Crystal; Symmetry; Case; Method; Result; experiment
PbSiO3; R-3; -; r2SCAN; "volumetric mass density 5.65 g cm⁻³; decomposition energy ΔEd (compound minus competing phases) 21 meV atom⁻¹; atomization energy per atom 5.55 eV/atom"; PbSiO3 (P2/c): density = 6.49 g/cm³ (crystalline)
hexagonal YCoNi4; P6/mmm, No. 191; temperature: 300; PET-OMat, anharmonic (SCPH), static frequency at 300 K, on a structure that the potential relaxed and DFT didn't; static SCPH frequency of the lowest zone-center optical mode at 300 K using an MLIP 78 cm^-1; -
orthorhombic ScTiPt; Pnma, No. 62; -; r2SCAN; "shear modulus μ 46 GPa; Young modulus 125 GPa"; -
monoclinic Li4FeCr3O8; C2/m, No. 12; -; r2SCAN+U; magnetic moment per atom 0.1 μ_B/atom; -
monoclinic K2TiS3; C2/c, No. 15; -; r2SCAN; formation energy -1.6 eV/atom; -
alpha-cuprous aluminum tetrabromide; P-42c, No. 112; -; PBE; V/N 32 Å³/atom; volume = 29.04 Å³/atom (293 K, diffraction)
rhombohedral Mn2CrTi2N5; R3m, No. 160; -; r2SCAN+rVV10; magnetic moment per atom 0.0 μ_B/atom; -
tetragonal LuCo2B2; I4/mmm, No. 139; -; r2SCAN; formation energy -0.5 eV/atom; -